Computed values

[DFT (PBEsol)] WGeSi (I4mm), Al substituting for Si, 1 in 9: unit-cell parameter a = 3.259 Å, length of lattice vector c = 8.043 Å, average distance from the dopant site to its 10 nearest neighbors = 2.684 Å, ΔV/V (per-atom volumes) = 0.498 %
[r2SCAN meta-GGA] calcite-type nickelous carbonate: unit-cell parameter a = 4.597 Å, length of lattice vector c = 14.61 Å [experiment: a = 4.598, c = 14.723 Å (calcite type, 299 K, X-ray diffraction)]
[DFT-LDA] GeSi2N4 (Pm) (remark: doubtful: it includes the strain energy of another functional's geometry): formation energy per atom = -1.02 eV per atom
[r2SCAN meta-GGA] ordered Al0.75Ga0.25Te0.75Se0.25 (Immm): calculated density = 5.319 g/cc, mean nearest-neighbour distance = 2.783 Å, unit-cell parameter a = 5.768 Å, lattice constant b = 5.793 Å, length of lattice vector c = 11.44 Å, mean interatomic distance between aluminum and its 6 nearest neighbouring atoms = 2.875 Å
[DFT (PBE)] 1T-iridium ditelluride: unit-cell parameter a = 3.975 Å, length of lattice vector c = 5.509 Å, calculated density = 9.855 g/cc, mean nearest-neighbour distance = 2.670 Å, shortest interatomic distance d_min = 2.670 Å [experiment: a = 3.93 Å (CdI2 type), density 10.3 g/cm³ (X-ray density)]
[DFT (PBEsol)] CsCl-type LaHg, (110) facet, 8.3 Å thick layer: surface energy per unit area = 1.07 J m-2
[DFT (PBEsol)] ordered GaAs0.2Sb0.8 (Cm): shortest interatomic distance d_min = 2.466 Å
[DFT-LDA] TiN (titanium(III) nitride), indium incorporated on the titanium sublattice, site fraction 1/16: mean density of states in a window of roughly ±0.4 eV centred on E_F = 0.387 states/eV per atom
[DFT (PBEsol)] Pd3PtGe4 (Pm): mean atomic volume = 15.9 Å³/atom
[PET-OMat-S (machine-learned potential)] ScVGe2 (Pmn21) (remark: without LO-TO splitting): highest phonon wavenumber at q = 0 (without LO–TO splitting) = 278 cm^-1
[DFT (PBEsol)] SrCl2 (strontium dichloride) (P-62m): maximum phonon frequency at Γ (simulation cell) = 238.4 cm^-1
[vdW-DF-cx] MoTiSe2Te2 (P3m1), Bi substituting for Se (next to 3 Ti), 1 in 8: mean density of states in a window of roughly ±0.4 eV centred on E_F = 0.464 states/eV per atom
[PET-MAD-S 1.6+D3(BJ) (machine-learned potential)] ordered MoS1.25Te0.75 (Pm): G_Hill = 30.05 GPa, VRH-averaged elastic modulus E = 73.73 GPa, maximum phonon frequency at Γ (simulation cell) = 412.6 cm^-1, Poisson's ratio (Voigt–Reuss–Hill average) = 0.227
[HSE06 hybrid DFT] InGaSe2 (P3m1), sheet, 2 layers: calculated VBM–CBM gap = 1.82 eV
[PET-OMat-S+D3(BJ) (machine-learned potential)] Cs2Rb2WSeO6 (P3): elastic stiffness coefficient c44 = 4.21 GPa, maximum phonon frequency at Γ (simulation cell) = 862.5 cm^-1, alloy formation enthalpy from the P3 parent compounds Cs4WSeO6 and Rb4WSeO6 = 1.183 meV/atom, Poisson's ratio (Voigt–Reuss–Hill average) = 0.352, polycrystalline longitudinal sound velocity = 2.573 km s⁻¹, polycrystalline transverse sound velocity = 1.231 km s⁻¹
[HSE06+D3(BJ)] 2H-zinc monoselenide, (10-10) facet, 7.0 Å thick layer: calculated minimum vertical band gap = 2.853 eV [experiment: bulk ZnSe (wurtzite, P63mc): band gap 2.8 eV (0 K, direct)]
[PBE+D3] SnSSe (P3m1), two-dimensional structure, number of layers: 4 (remark: doubtful): ionization energy = 6.49 eV
[PBE+D3(BJ)] NbWS4 (P-6m2), Sc substituting for Nb, 1 in 4: substitution energy = 0.07 eV
[DFT (PBEsol)] AlGaO3 (R-3), (0001) surface, 13.3 Å film: mean nearest-neighbour distance = 1.863 Å, slab thickness between the outermost nuclei = 11.31 Å, shortest interatomic distance d_min = 1.775 Å
[DFT (PBE)] TiW (P21/m): mean density of states in a window of roughly ±0.2 eV centred on E_F = 1.220 states/eV per atom, mean carrier speed at the Fermi energy = 3.229 10⁵ m/s
[PBE0@PBE] Li2Bi2Se3S (Imm2), (100) surface, 14.0 Å film: ionization energy = 5.48 eV
[DFT (PBE)] Sc2InN3 (I4/mmm), (110) facet, 6.7 Å thick layer: calculated VBM–CBM gap = 1.06 eV
[DFT-LDA] ordered In0.5Al0.5As0.5Sb0.5 (R3m), (11-20) facet, 8.8 Å thick layer: CBM depth below vacuum = 4.31 eV
[DFT (PBEsol)] Ni3Ga4 (C2/m) (remark: without LO-TO splitting): highest phonon wavenumber at q = 0 (without LO–TO splitting) = 288 cm^-1
[WC] PtFe, (110) slab, t ≈ 8 Å, outermost Fe atoms replaced with Ru: mean density of states in a window of roughly ±0.2 eV centred on E_F = 1.468 states/eV per atom, near-E_F spin polarization = 17.24 %, maximum local spin moment = 2.855 μ_B
[PBE0@PBE] BeTe (F-43m): calculated VBM–CBM gap = 3.24 eV [experiment: band gap 2.8 eV]
[MACE-MPA-0 (machine-learned potential)] Ga2NP (P3m1), (11-20) facet, 5.3 Å thick layer: surface energy per unit area = 0.54 J m-2
[DFT (PBEsol)] Fe (elemental iron), (001) slab, t ≈ 14 Å, outermost Fe atoms replaced with Cu (remark: doubtful): mean density of states in a window of roughly ±0.2 eV centred on E_F = 1.220 states/eV per atom, near-E_F spin polarization = -26.32 %, maximum local spin moment = 1.878 μ_B
[r2SCAN+rVV10] PbGeO3 (C2/m), (001) surface, 20.1 Å film: ionization energy = 5.54 eV
[MACE-MPA-0 (machine-learned potential)] Co2SiO4 (dicobalt silicate) (Fd-3m): mean atomic volume = 10.0 Å³/atom [experiment: Co2SiO4 (Pnma): volume 10.56 Å³/atom (diffraction)]
[DFT (PBEsol)] TiNbGe2 (Cmmm), (010) facet, 7.0 Å thick layer: surface energy per unit area = 1.31 J m-2
[DFT (PBEsol)] LaLuAl2O6 (Imm2): mean interatomic distance between lutetium and its 12 nearest neighbouring atoms = 2.649 Å